Calculated properties

Compound & Symmetry & System & Method & Remark & Result & expt. \\
\hline
BaLa2Se3 & P-3m1 & (10-10) surface, 3.8 Å film & HSE06 & doubtful: it includes the strain energy of another functional's geometry & surface formation energy 0.96 J/m² & - \\
CmSe2 & P4/nmm & As substituting for Se (8-fold site), 1 in 16 & r2SCAN & - & near-Fermi-level density of states (DOS, window half-width ≈ 0.4 eV) 0.141 states/eV per atom; largest atomic spin magnetic moment 6.808 μ_B & - \\
tetragonal W5Ir4Ni(101) slab & #123 & 10.8 Å thick layer & PBEsol & - & vacuum work function 4.57 eV & - \\
Ta2Mo2C3 & C2/m & (001) surface, 15.6 Å film & HSE06 & - & calculated electronic band gap 0.00 eV & - \\
rhombohedral K2ScTlI6 & #146 & neutral vacant iodine site (site 2 of 2), 30-atom supercell & PBEsol & - & largest displacement of a host atom 1.805 angstrom & - \\
trigonal Ti6Ge2Si & #157 & neutral vacant germanium site, 54-atom supercell, referenced to the pure elements & r²SCAN+SOC & doubtful: it includes the strain energy of another functional's geometry & energy of formation 3.87 eV & - \\
Bi3InO6 & R-3 & Zn substituting for In (site 2 of 2), 1 in 4 & r2SCAN & - & lattice constant a 10.22 angstrom; lattice constant c 10.78 angstrom; average bond length at the dopant site (6 nearest neighbors) 2.157 angstrom; per-atom volume change ΔV/V0 -1.701 % & - \\
tetragonal Sr2VInAl2S8 & #111 & - & HSE06 & - & formation enthalpy -1.49 eV/atom & - \\
Pb3CdSSe3 & - & neutral Pb-on-Cd antisite in a sheet, 32-atom cell & HSE06 & doubtful & conduction band minimum below the vacuum level 3.06 eV & - \\
tetragonal NiSiP2 & #115 & neutral vacant silicon site, 32-atom supercell & HSE06 & - & near-Fermi-level density of states (DOS, window half-width ≈ 0.4 eV) 0.296 states/eV per atom & - \\
trigonal CdHgSeTe & #156 & substitutional chlorine impurity at the selenium site (site 1 of 3), 1 in every 9 substituted & WC & - & calculated HOMO-LUMO gap 0.000 eV & - \\
kesterite CuAgZnSnS4 & - & - & ωB97X & - & calculated electronic band gap 5.87 eV & CuAgZnSnS4 (I-4): band gap = 1.57 eV (film, reflectance) \\
trigonal UPdGa & #157 & neutral vacant palladium site (next to 6 Ga and 3 U), 27-atom supercell, referenced to the pure elements & LDA & doubtful: it includes the strain energy of another functional's geometry & energy of formation 2.24 eV & - \\
orthorhombic WTiMo2S8 & #25 & neutral vacant molybdenum site (site 1 of 2), 24-atom supercell & vdW-DF-cx & - & near-Fermi-level density of states (DOS, window half-width ≈ 0.4 eV) 0.622 states/eV per atom & - \\
BeHgZnTe3 & Imm2 & (010) surface, 6.4 Å film & MS1 & doubtful: it includes the strain energy of another functional's geometry & surface formation energy 0.26 J/m² & - \\
In5P2AsSb2 & Imm2 & (100) surface, 8.7 Å film & HISS & - & calculated electronic band gap 1.79 eV & - \\
tetragonal Zr4CoNi & #97 & neutral vacant zirconium site, 24-atom supercell, referenced to the pure elements & r2SCAN & - & energy of formation 2.58 eV & - \\
PbSnSSe & R3m & - & LDA & doubtful: it includes the strain energy of another functional's geometry & formation enthalpy -0.58 eV/atom & - \\
orthorhombic Ca5MgGa2 & #69 & substitutional cadmium impurity at the calcium site (14-fold site), 1 in every 20 substituted & TM & doubtful: it includes the strain energy of another functional's geometry & substitutional energy 0.18 eV & - \\
Si3CGe2 & P3m1 & - & r²SCAN+rVV10 & - & near-Fermi-level density of states (DOS, window half-width ≈ 0.4 eV) 0.103 states/eV per atom & - \\
MnSeF & P3m1 & sheet, 4 layers & r²SCAN+rVV10 & - & energy of cleavage 0.32 J/m² & - \\
BaSrCa2Zr2Ti2O12 & R3m & - & PBEsol & - & me* 0.96 m_0 & - \\
tetragonal In2SnSe & #122 & - & PET-OMat-S+D3(BJ) (machine-learned potential) & without LO-TO splitting & highest optical phonon frequency at Γ 187 cm⁻¹ & - \\
orthorhombic In4Te3S & #42 & - & HSE06 & - & average distance from S to its 2 nearest neighbors 2.485 angstrom & - \\